Calculated properties

crystal & symmetry & system & method & remark & result & lab value \\
\hline
YHfSb & P4/nmm & - & LDA (VWN) & - & D(E) averaged from about 0.2 eV below to about 0.2 eV above E$_F$ 0.842 states/eV per atom & - \\
NiLaGe$_3$ & I4mm & (100) surface, thickness t = 8.7 Å & DFT (LDA) & doubtful: it includes the strain energy of another functional's geometry & specific surface energy 1.1 J m-2 & - \\
HfAs & Cmcm & (001) surface, thickness t = 4.4 Å & HISS & doubtful & E$_{vac}$ − E$_{CBM}$ 3.9 eV & - \\
Al$_7$Zn$_2$ & P$\bar{3}$1m & - & rMS-RPBEl & doubtful & D(E) averaged from about 0.4 eV below to about 0.4 eV above E$_F$ 0.331 states/eV per atom & - \\
Cu$_2$GeS$_3$ & Imm2 & Br$_{S}$ defect (next to 2 Cu and 2 Ge), 1 of 15 replaced & HISS & - & D(E) averaged from about 0.4 eV below to about 0.4 eV above E$_F$ 0.093 states/eV per atom & - \\
Co$_3$Fe$_4$ & R$\bar{3}$m & (0001) surface, thickness t = 5.7 Å & r2SCAN+rVV10 & - & D(E) averaged from about 0.2 eV below to about 0.2 eV above E$_F$ 0.322 states/eV per atom; max. atomic spin moment m$_s$ 3.248 μB & - \\
Al$_4$GaPAs$_4$ & Cm & (010) surface, thickness t = 4.0 Å & PET-OMAD-S (machine-learned potential) & - & specific surface energy 0.7 J m-2 & - \\
Sn5S4Se6 & P3m1 & Sb substituting for Sn (site 4 of 5), 1 in 15 & mBEEF & doubtful & M$_{tot}$ per cell 0.125 μB; max. atomic spin moment m$_s$ 0.019 μB & - \\
AlIn$_2$Zr & I4/mmm & (100) surface, thickness t = 6.2 Å & DFT-r2SCAN & - & work function 4.3 eV & - \\
HfAgCuP$_2$ & Cm & - & DFT-HSE06 & doubtful: it includes the strain energy of another functional's geometry & ΔE$_{mix}$ vs. P$\bar{3}$m1 Cu$_2$HfP$_2$ and P$\bar{3}$m1 Ag$_2$HfP$_2$ 24.51 meV per atom & - \\
MnZrGe & Pnma & (010) surface, thickness t = 3.7 Å & DFT-r2SCAN & - & work function 4.0 eV & - \\
YZnAsO & R-3m & neutral O interstitial, 32-atom cell, from the pure elements & AM05 & doubtful: it includes the strain energy of another functional's geometry & ΔE$_f$ -2.0 eV & - \\
ZnSe & Pmmn & (100) surface, thickness t = 4.0 Å & HSE03 & - & VBM depth below vacuum 6.6 eV & ZnSe (F-43m): ionisation energy = 6.76 eV \\
Pd$_4$SrBa$_3$Te$_4$ & C2 & - & DFT-r2SCAN & - & m$_e$* 0.19 m_0 & - \\
Al$_2$PBi & I$\bar{4}$2d & O$_{P}$ defect, 1 of 8 replaced & DFT-HSE06 & - & calculated widest DOS gap near the Fermi level E$_F$ 0.471 eV; calculated electronic gap between occupied and empty levels 0.000 eV & - \\
Pb$_4$Se$_3$Te & Cmmm & - & DFT-r2SCAN & - & calculated widest DOS gap near the Fermi level E$_F$ 0.533 eV; calculated electronic gap between occupied and empty levels 0.533 eV & - \\
As2O3 & C2 & sheet, 4 layers & DFT (LDA) & - & m$_e$* 1.50 m_0 & - \\
GaCoRhFe & F$\bar{4}$3m & (110) surface, thickness t = 6.2 Å & HISS & doubtful: the cells may be in different spin or electronic states, so their differences needn't come from the stated change & D(E) averaged from about 0.2 eV below to about 0.2 eV above E$_F$ 0.283 states/eV per atom; near-E$_F$ spin polarization 17.06 %; max. atomic spin moment m$_s$ 3.478 μB & - \\
GeS2 & P21/c & - & PET-MAD-S 1.6+D3(BJ) (machine-learned potential) & - & cell volume per atom 25 Å³ per atom & GeS2 (I-42d): volume = 22.88 Å³/atom (diffraction) \\
SnZnNb$_{14}$ & P4/mmm & Zr$_{Nb}$ defect (site 1 of 5), 1 of 28 replaced & N12 & - & D(E) averaged from about 0.4 eV below to about 0.4 eV above E$_F$ 1.114 states/eV per atom & - \\
WNb$_4$Si$_3$ & I4/mcm & (101) surface, thickness t = 11.2 Å & DFT-PBEsol & - & specific surface energy 2.5 J m-2 & - \\
GaLa$_3$O & C2/m & (010) surface, thickness t = 8.7 Å & DFT-r2SCAN & - & work function 2.6 eV & - \\
CuAl8 & I4/mmm & - & DFT (LDA) & - & D(E) averaged from about 0.2 eV below to about 0.2 eV above E$_F$ 0.323 states/eV per atom & - \\
ZrHfPb$_2$O$_6$ & R$\bar{3}$ & - & DFT (LDA) & doubtful: it includes the strain energy of another functional's geometry & ΔH$_f$ -2.8 eV per atom & - \\